niobium(IV) carbide (P6̄m2)
functional: r2SCAN meta-GGA
volume: 12 A^3/atom
experimental value: NbC (Fm-3m): volume = 11.16 Å³/atom (diffraction)

TaSbO5 (Pm)
functional: GW (G0W0 from PBE)
calculated minimum direct band gap: 3.457 eV

TiSiC2 (P3m1), +1.5% biaxial strain in the (0001) plane
functional: GGA-PBEsol
remark: without LO-TO splitting
highest optical phonon frequency at Γ: 790 cm-1

ScPb₂TaO₆ (Pmm2), +1% biaxial strain in the (001) plane
functional: CHGNet 0.3.0 (machine-learned potential)
volume: 14 A^3/atom

tungsten(IV) sulfide, two-dimensional crystal
functional: WC
valence band maximum below the vacuum level: 5.7 eV

MnFe₂Pt (Pmm2), +1.5% uniaxial strain along [010]
functional: GGA-PBE
volume: 13 A^3/atom

MgZn₂S₂Se (P3m1), at 3 GPa
functional: GGA-PBEsol
volume: 21 A^3/atom

Pb₃HfNb₂O₉ (P4/mmm)
functional: GGA-PBE
density: 9.031 g/cm3
mean nearest-neighbour (NN) spacing: 2.214 angstrom
a: 4.103 angstrom
c-axis length: 12.34 angstrom
⟨dNN⟩ (Nb site, 6-fold coordination): 2.047 angstrom

manganese aluminum (Pm3̄m)
functional: LAK
remark: doubtful
volume: 15 A^3/atom

V2TaNbO8 (Immm), +1.6% uniaxial strain along [001], other dimensions held
functional: GGA-PBE
calculated Eg: 0.0 eV

ZrTiSi₂ (P2₁/m)
functional: GGA-PBEsol
volume: 16 A^3/atom

FeNiAs₂O₈ (Pc)
functional: PBE+U
volume: 17 A^3/atom

Mo₄SSe₅Te₂ (Pm), -2.25% uniaxial strain along [010], other dimensions held
functional: PBE+D3(BJ)
hole effective mass (harmonic mean over directions): 1.332 m0
strain energy per atom: 6.408 meV atom⁻¹
longitudinal stress in uniaxial tension (+) or compression (−): -4.395 GPa

AgGaSeTe (P3m1), -0.8% uniaxial strain along [0001]
functional: PET-OMat-S (machine-learned potential)
strain energy per atom: 0.260 meV atom⁻¹
longitudinal stress in uniaxial tension (+) or compression (−): -0.428 GPa

SrCaPBr (P4/mmm)
functional: PET-MAD-S 1.6 (machine-learned potential)
incompressibility: 42 GPa

HfSnS₂Se₂, two-dimensional crystal, +1.5% biaxial strain in its plane
functional: GGA-PBEsol
density of states within about 0.2 eV of the Fermi energy: 0.155 states/eV per atom

Nb₇MoN₈ (Pmm2), -0.8% biaxial strain in the (010) plane
functional: GGA-PBE
a: 2.948 angstrom
b-axis length: 11.19 angstrom
c-axis length: 5.104 angstrom
density: 8.470 g/cm3
mean nearest-neighbour (NN) spacing: 2.192 angstrom
distance from nitrogen to the closest atom in its first coordination shell: 2.173 angstrom

zirconium(III) nitride (P6₃/mmc), +0.5% uniaxial strain along [0001]
functional: GGA-PBEsol
a: 3.160 angstrom
c-axis length: 5.464 angstrom
density: 7.396 g/cm3
mean nearest-neighbour (NN) spacing: 2.279 angstrom
distance from nitrogen to the closest atom in its first coordination shell: 2.279 angstrom
maximum distance from N to its first-shell neighbors: 2.279 angstrom
experimental value: unstrained ZrN (cubic, Fm-3m): density = 7.09 g/cm³ (298 K)

CsGaF₄ (I4̄m2)
functional: GGA-PBE
remark: doubtful
c-axis length: 4.194 angstrom

baddeleyite-type TaNO, -2.4% uniaxial strain along [001]
functional: r2SCAN meta-GGA
remark: doubtful
hole effective mass (harmonic mean over directions): 1.239 m0

CuInW₂O₈ (P2), +2% uniaxial strain along [001], other dimensions held
functional: WC
calculated minimum direct band gap: 0.625 eV

InAlP₂ (P3m1), +0.5% biaxial strain in the (0001) plane
functional: GGA-PBE
softest optical mode frequency at q = 0 (negative if unstable): 47.51 cm-1

Zn₂SnGeO₆ (R3)
functional: mBJ
calculated minimum direct band gap: 2.893 eV

calcium monotelluride (Fm3̄m), on the lattice of SrTe
functional: GGA-PBEsol
calculated minimum direct band gap: 2.421 eV

Fe₂Co₂N (P4/mmm)
functional: GGA-PBE
magnetization M: 1.6 Bohr magnetons per atom

GeSi₄ (C2/m)
functional: Tersoff (force field)
volume: 21 A^3/atom

Pd₂ScHg (Fm3̄m)
functional: DFT-LDA
softest optical mode frequency at q = 0 (negative if unstable): 110.2 cm-1

TaNb₂VO₁₀ (Pm)
functional: MS2
remark: doubtful: it includes the strain energy of another functional's geometry
formation energy: -2.7 eV atom⁻¹

Sr3AlAs3 (Cmce)
functional: r2SCAN meta-GGA
volume: 29 A^3/atom
experimental value: volume = 28.48 Å³/atom (200 K, diffraction)

TaPtS₄ (P2/m)
functional: PBE+D3(BJ)
volume: 19 A^3/atom

Al₄PAs₂Sb (Cm), on the lattice of Ga4PAs2Sb
functional: GGA-PBEsol
mean nearest-neighbour (NN) spacing: 2.431 angstrom
⟨dNN⟩ (Al site, 4-fold coordination): 2.479 angstrom

MnNiTi₂O₆ (R3)
functional: PBEsol+U
maximum spin magnetic moment on a single atom: 4.487 Bohr magnetons